Computed values

- CeFeGe3 (I4mm), at 5 GPa: r2SCAN a 4.204 Å, cell parameter along the c axis 9.742 Å, density 7.983 g/cm³, average nearest-neighbor distance 2.407 Å, minimum first-shell coordination distance d_min of Fe 2.216 Å, longest Fe bond length in the first coordination shell 2.288 Å; vs measured: CeFeGe3 (BaNiSn3 type, I4mm) at ambient pressure: a = 4.332 Å
- MgSiO3 (R32): r2SCAN a 4.836 Å, cell parameter along the c axis 12.78 Å, density 3.864 g/cm³, average nearest-neighbor distance 1.836 Å; vs measured: MgSiO3 (orthoenstatite, Pbca): density = 3.204 g/cm³ (calculated from X-ray cell)
- AlGaSe5 (I-4, No. 82), at 0.5 GPa: r2SCAN a 7.352 Å, cell parameter along the c axis 6.410 Å, density 4.711 g/cm³, average nearest-neighbor distance 2.455 Å, minimum first-shell coordination distance d_min of Al 2.417 Å, longest Al bond length in the first coordination shell 2.417 Å
- Ag2SiTeO6 (R3, No. 146): HSE06 a 4.981 Å, cell parameter along the c axis 17.28 Å, density 6.270 g/cm³, average nearest-neighbor distance 1.930 Å
- Al2BAs3 (P3m1, No. 156), at 1.5 GPa: r2SCAN a 3.789 Å, cell parameter along the c axis 9.438 Å, density 4.096 g/cm³, average nearest-neighbor distance 2.258 Å, minimum first-shell coordination distance d_min of Al 2.376 Å, longest Al bond length in the first coordination shell 2.447 Å
- BaPdO3 (P63mc), +2.4% uniaxial strain along [11-20]: r2SCAN a 5.721 Å, cell parameter along the c axis 5.316 Å, density 6.332 g/cm³, average nearest-neighbor distance 2.157 Å, minimum first-shell coordination distance d_min of O 2.008 Å, longest O bond length in the first coordination shell 2.023 Å
- BeCuGaSe3 (Cm, No. 8): HSE06 a 12.77 Å, unit cell dimension b 3.844 Å, cell parameter along the c axis 5.506 Å, density 5.161 g/cm³, average nearest-neighbor distance 2.286 Å, interaxial angle β in the conventional cell 115.5 deg
- ScGeTe3 (P-31m, No. 162): rVV10 a 7.188 Å, cell parameter along the c axis 7.111 Å, density 5.222 g/cm³, average nearest-neighbor distance 2.672 Å
- dizirconium silicide (I4/mcm, No. 140): r2SCAN a 6.635 Å, cell parameter along the c axis 5.290 Å, density 6.005 g/cm³, average nearest-neighbor distance 2.768 Å, average bond length from Si to its 10 closest atoms 2.793 Å; vs measured: a = 6.609 Å (tetragonal), density = 6 g/cm³ (C16)
- Cd3S2Se (P31m, No. 157): r2SCAN a 7.311 Å, cell parameter along the c axis 6.872 Å, density 5.015 g/cm³, average nearest-neighbor distance 2.560 Å
- ScRuNiZn (Pmmm, No. 47): r2SCAN a 3.281 Å, unit cell dimension b 4.119 Å, cell parameter along the c axis 4.144 Å, density 8.008 g/cm³, average nearest-neighbor distance 2.633 Å
- Ta2Se3 (P2_1/m, No. 11), +1.2% biaxial strain in the (100) plane: r2SCAN a 6.590 Å, unit cell dimension b 3.466 Å, cell parameter along the c axis 9.381 Å, density 9.610 g/cm³, average nearest-neighbor distance 2.577 Å, minimum first-shell coordination distance d_min of Ta 2.514 Å; vs measured: Ta2Se3 (P21/m): a = 6.495, b = 3.408, c = 9.206 Å (cell quoted from ICSD 42982, on the paper's own axes); unstrained Ta2Se3 (Mo2S3 type, P21/m): density = 10.04 g/cm³ (X-ray density, X-ray diffraction)
- Ti2GaN (R-3m), at 5 GPa: r2SCAN a 2.964 Å, cell parameter along the c axis 19.82 Å, density 5.928 g/cm³, average nearest-neighbor distance 2.235 Å, minimum first-shell coordination distance d_min of Ga 2.746 Å, longest Ga bond length in the first coordination shell 2.964 Å; vs measured: Ti2GaN (hexagonal, P63/mmc) at ambient pressure: density = 5.73 g/cm³ (calculated from lattice parameters)
- Sc2Zn2Sn (Cmmm): r2SCAN a 4.282 Å, unit cell dimension b 13.50 Å, cell parameter along the c axis 3.308 Å, density 5.892 g/cm³, average nearest-neighbor distance 2.681 Å
- TiSi3C4 (Amm2, No. 38), +1% biaxial strain in the (001) plane: r2SCAN a 3.164 Å, unit cell dimension b 6.378 Å, cell parameter along the c axis 8.843 Å, density 3.353 g/cm³, average nearest-neighbor distance 1.910 Å, minimum first-shell coordination distance d_min of C 1.884 Å
- LaRu2Si2N (I4/mmm, No. 139): r2SCAN a 4.107 Å, cell parameter along the c axis 11.40 Å, density 7.100 g/cm³, average nearest-neighbor distance 2.131 Å
- zincblende indium monoantimonide (F-43m, No. 216): r2SCAN a 6.556 Å, density 5.576 g/cm³, average nearest-neighbor distance 2.839 Å, average bond length from In to its 4 closest atoms 2.839 Å; vs measured: a = 6.479 Å (298 K), density = 5770 kg/m³ (cubic -43m)
- NaBeAs (P-6m2): HSE06 a 3.795 Å, cell parameter along the c axis 4.583 Å, density 3.107 g/cm³, average nearest-neighbor distance 2.517 Å; vs measured: NaBeAs (Ni2In type, P63/mmc): density = 3.16 g/cm³ (directly measured density)
- Si2CGe (Pmm2, No. 25), -1.5% uniaxial strain along [010]: PBEsol (remark: doubtful: the k-mesh, or the interpolation on it, may be too coarse) a 3.414 Å, unit cell dimension b 3.516 Å, cell parameter along the c axis 5.101 Å, minimum first-shell coordination distance d_min of Ge 2.070 Å, longest Ge bond length in the first coordination shell 2.323 Å, mean lateral strain ε_lat 0.572 %
- Sr2SnO2SeS (Cm, No. 8), +1% biaxial strain in the (100) plane: r2SCAN a 12.13 Å, unit cell dimension b 3.930 Å, cell parameter along the c axis 7.243 Å, density 4.925 g/cm³, average nearest-neighbor distance 2.326 Å, minimum first-shell coordination distance d_min of Sn 1.981 Å
- MgTl2SiTe4 (I-42m, No. 121): HSE06 a 8.587 Å, cell parameter along the c axis 7.022 Å, density 6.231 g/cm³, average nearest-neighbor distance 2.812 Å
- Ti2TaMo3 (P4mm, No. 99): PBEsol a 3.145 Å, cell parameter along the c axis 9.576 Å, density 9.900 g/cm³, average nearest-neighbor distance 2.695 Å
- lutetium dititanate (C2/m, No. 12), +3% uniaxial strain along [001]: HSE06 a 6.540 Å, unit cell dimension b 9.165 Å, cell parameter along the c axis 5.372 Å, density 5.859 g/cm³, average nearest-neighbor distance 1.894 Å, minimum first-shell coordination distance d_min of Lu 2.166 Å; vs measured: unstrained Lu2Ti2O7 (Fd-3m): density = 7290 kg/m³
- InGaP2 (P3m1, No. 156), at 1 GPa: PBEsol a 3.967 Å, cell parameter along the c axis 6.569 Å, density 4.572 g/cm³, average nearest-neighbor distance 2.395 Å, minimum first-shell coordination distance d_min of In 2.483 Å, longest In bond length in the first coordination shell 2.533 Å